Simulation summary

crystal; symmetry; case; theory; remark; result; experimental value
post-perovskite MgGeO3; Cmcm; Cu substituting for Ge, 1 in 6; PBEsol+U+SOC; -; "calculated largest gap near EF 1.954 eV; calculated energy gap between occupied and unoccupied states 0.000 eV"; undoped MgGeO3 (Pbca): optical gap 5.68 eV (polycrystal, 295 K, diffuse reflectance)
tetragonal AlZn2AgSe4; I-42m; -; r²SCAN-L; -; "calculated largest gap near EF 1.398 eV; calculated energy gap between occupied and unoccupied states 1.398 eV"; -
monoclinic TlK2RbCl4; P2/m; S_Cl defect (next to 3 K, 1 Rb and 2 Tl), 1-in-16 replacement; HSE; -; "calculated largest gap near EF 3.144 eV; calculated energy gap between occupied and unoccupied states 1.155 eV; total spin moment per cell 1 Bohr magnetons; largest atomic spin magnetic moment 0.596 Bohr magnetons"; -
wurtz-kesterite SnCoLi2S4; -; Sb_Co defect, 1-in-4 replacement; HSE; -; "calculated largest gap near EF 1.046 eV; calculated energy gap between occupied and unoccupied states 0.715 eV; total spin moment per cell 8 Bohr magnetons; largest atomic spin magnetic moment 2.587 Bohr magnetons"; undoped SnCoLi2S4 (monoclinic, Pc): band gap 2.42 eV
monoclinic Ag2ThBa2Se5; C2/m; La_Ba defect, 1-in-6 replacement; r²SCAN; -; "calculated largest gap near EF 1.153 eV; calculated energy gap between occupied and unoccupied states 0.000 eV"; -
hexagonal Cu4Sc4PO7; P-6m2; dopant pair: middle; HISS; -; "calculated largest gap near EF 1.878 eV; calculated energy gap between occupied and unoccupied states 0.637 eV; total spin moment per cell 2 Bohr magnetons; largest atomic spin magnetic moment 0.300 Bohr magnetons"; -
rhombohedral HgK2Rb2P2; R-3m; In_Hg defect, 1-in-4 replacement; HSE; -; "calculated largest gap near EF 0.838 eV; largest atomic spin magnetic moment 0.026 Bohr magnetons"; -
trigonal Sn3GeSSe7; P3m1; neutral V_Se defect (site 3 of 7), supercell size: 48 atoms; SCAN+rVV10; -; "calculated largest gap near EF 0.287 eV; calculated energy gap between occupied and unoccupied states 0.000 eV"; -
trigonal Al3Sr3Ge2SbO14; P321; Na_Sr defect, 1-in-6 replacement; RS-DDH; doubtful: differences from other cells or methods may come from unequal k-meshes, smearings or other settings; "calculated largest gap near EF 5.007 eV; calculated energy gap between occupied and unoccupied states 1.513 eV"; -
monoclinic In2Ge2O7; -; Li_Ge defect, 1-in-6 replacement; HSE; -; "calculated largest gap near EF 1.390 eV; calculated energy gap between occupied and unoccupied states 1.390 eV; total spin moment per cell 3 Bohr magnetons; largest atomic spin magnetic moment 0.854 Bohr magnetons"; undoped In2Ge2O7 (C2/m): band gap 4.43 eV
orthorhombic CaTiO3; Pnma; Cu substituting for Ca, 1 in 8; GW (G0W0 from r²SCAN); doubtful; calculated largest gap near EF 2.981 eV; undoped CaTiO3 (perovskite, Pnma): band gap 3.49 eV (commercial sample)
monoclinic Al3GaSc4N8; Cm; -; RS-DDH; -; "calculated largest gap near EF 4.038 eV; calculated energy gap between occupied and unoccupied states 4.038 eV"; -
trigonal ZrHfS2Se2; P3m1; I_Se defect (site 4 of 4), 1-in-16 replacement; HISS; -; "calculated largest gap near EF 1.402 eV; calculated energy gap between occupied and unoccupied states 0.000 eV"; -
triclinic Ga10Zn2In3P15; P1; distant pair; HSE; -; "calculated largest gap near EF 2.167 eV; calculated energy gap between occupied and unoccupied states 0.000 eV"; -
monoclinic SnSi2Ge3; P21; Bi_Sn defect, 1-in-4 replacement; HSE; -; "calculated largest gap near EF 0.360 eV; calculated energy gap between occupied and unoccupied states 0.000 eV"; -
YbBO3; R-3c; -; DD-PBE0; 4f levels left out; "calculated largest gap near EF 8.393 eV; calculated energy gap between occupied and unoccupied states 8.393 eV"; -
orthorhombic ZnSO4; Pnma; As_O defect (site 2 of 3), with 3.12% arsenic; EV93; -; "calculated largest gap near EF 1.600 eV; calculated energy gap between occupied and unoccupied states 1.471 eV"; -
fergusonite NbYO4; C2/c; -; vdW-DF3-opt2; -; "calculated largest gap near EF 3.572 eV; calculated energy gap between occupied and unoccupied states 3.572 eV"; optical gap 4.4 eV (at an unstated temperature, from Tauc plots of transmittance, on a single crystal)
monoclinic Bi3PS3; P21/m; As_S defect (site 2 of 3), 1-in-12 replacement; HSE; -; "calculated largest gap near EF 0.890 eV; calculated energy gap between occupied and unoccupied states 0.000 eV"; -
triclinic Sr2SbSnP; P-1; Cd_Sb defect, 1-in-6 replacement; RS-DDH; -; "calculated largest gap near EF 0.436 eV; calculated energy gap between occupied and unoccupied states 0.436 eV; total spin moment per cell 1 Bohr magnetons"; -
NbCl2BrI; Immm; -; HISS; -; "calculated largest gap near EF 2.388 eV; calculated energy gap between occupied and unoccupied states 2.388 eV"; -
rhombohedral BiLiO3; R3c; -; PBE0; -; "calculated largest gap near EF 2.512 eV; calculated energy gap between occupied and unoccupied states 2.512 eV"; BiLiO3 (Pccn): optical gap 1.8 eV (diffuse reflectance)
rhombohedral FeLa2NaO6; R-3; neutral V_La defect, supercell size: 30 atoms; HSE; -; "calculated largest gap near EF 1.032 eV; calculated energy gap between occupied and unoccupied states 0.495 eV; total spin moment per cell 12 Bohr magnetons; largest atomic spin magnetic moment 2.755 Bohr magnetons"; -
orthorhombic GaLi3Cs2O4; Ibam; -; r²SCAN; -; "calculated largest gap near EF 4.629 eV; calculated energy gap between occupied and unoccupied states 4.629 eV"; -